At the r2SCAN level, Ba2IrHO3 (Immm, no. 71) shows a crystal density of 8.23 g/cm^3, a signed distance to the hull of all other phases (positive above) of 171 meV per atom, an E_coh per atom of 5.00 eV/atom and a D(EF) of 0.23 per eV per atom.

As measured, Bi2Se3 (R-3m) has a formation enthalpy of -33.9 kcal/mol (298 K, free-energy function of solid estimated, Knudsen effusion). According to r²SCAN+D4, bismuth selenide (C2/m, no. 12) (no spin) has a formation enthalpy of -0.35 eV/atom.

According to r²SCAN+rVV10, K3SmSb2 (Ibam, no. 72) has a formation enthalpy of -0.80 eV/atom.

According to PBEsol+DMFT at 600 K with a fixed double counting, paramagnetic, Sc2Cr3Ge4 (Pnma, no. 62) (double counting: fixed, bands: pbesol, kelvin: 600) has an energy gap from paramagnetic DMFT of 0.0 eV, a DFT+DMFT mass enhancement factor of 1.52, a DMFT Sommerfeld coefficient Cel/T per formula unit of 14.4 mJ/(mol K²), a largest long-lived local moment of the paramagnet along a single axis from dynamical mean-field theory of 0.56 Bohr magnetons and a largest instantaneous local magnetic moment along one axis from DMFT of 2.14 Bohr magnetons.

According to r2SCAN, YTa3N6 (I4/mmm, no. 139) has a volume per atom of 12.8 Å^3/atom.

When SiO2 (P42/mnm) is measured, the optical gap is 8.75 eV (single crystal, 290 K, optical absorption threshold). When SiO2 (low-tridymite) is measured, the density is 2.26 g/cm³ (298 K). According to HSE06, silica (Ia-3d, no. 230) has a calculated direct band gap of 7.60 eV, a crystal density of 2.30 g/cm^3 and a signed distance to the hull of all other phases (positive above) of 12 meV per atom.

At the r2SCAN level, TaMoN (P4/nmm, no. 129) shows a magnetic moment of 0.00 Bohr magnetons per atom.

At the r2SCAN level, SrMnGe (P4/mmm) shows a formation enthalpy of -0.49 eV/atom.

At the r²SCAN+U level, LaNiInRuO6 (P21, no. 4) shows a calculated direct band gap of 0.52 eV.

According to r2SCAN, TiIr2O6 (P21/c, no. 14) has a formation enthalpy of -1.73 eV/atom.

According to r2SCAN, TcAg2Zn (P4/nmm, no. 129) has a formation enthalpy of -0.03 eV/atom.

According to r2SCAN, Zr7B3 (R-3m) has a formation enthalpy of -0.46 eV/atom.